Formula  Symmetry  Case  Functional  Remark  Result  experiment
Y4Al4Ge3Si  Amm2  +2% biaxial strain in the (001) plane  LDA  -  D(E) averaged from about 0.4 eV below to about 0.4 eV above EF 0.305 states/eV per atom; strain energy per atom 8.761 meV per atom; average in-plane normal stress (+ tensile, − compressive) 3.519 GPa  -
Cu4In3ScO8  C2/m  -  MACE-MPA-0+D3(BJ) (machine-learned potential)  -  shear modulus (VRH average) 34.26 GPa; VRH-averaged elastic modulus E 94.07 GPa; Poisson's ratio (Hill) 0.373; longitudinal acoustic velocity (polycrystalline average) 5.381 km/s; polycrystalline transverse sound velocity 2.423 km/s; Debye temperature from elastic wave velocities 339.9 K  -
LaLuO3  R-3c  at 8 GPa  PBEsol  -  mean atomic volume 14 Å3/atom  -
TiMoS4  P-6m2  -  vdW-DF2  doubtful  D(E) averaged from about 0.2 eV below to about 0.2 eV above EF 0.194 states/eV per atom  -
cubic PbZrO3  Pm-3m  -  r²SCAN  doubtful  reciprocal of the direction-averaged inverse hole effective mass 1.583 mₑ  -
Ti2CrN3  C2/c  -  r²SCAN  -  net spin moment 0.3 Bohr magnetons per atom  -
NaCl-type AgI  -  -  r²SCAN  -  calculated E_gap 1.2 eV  AgI (P63mc): band gap 2.8 eV
ZrV2N3  P-3m1  -  PBE  -  enthalpy of formation -1.2 eV atom⁻¹  -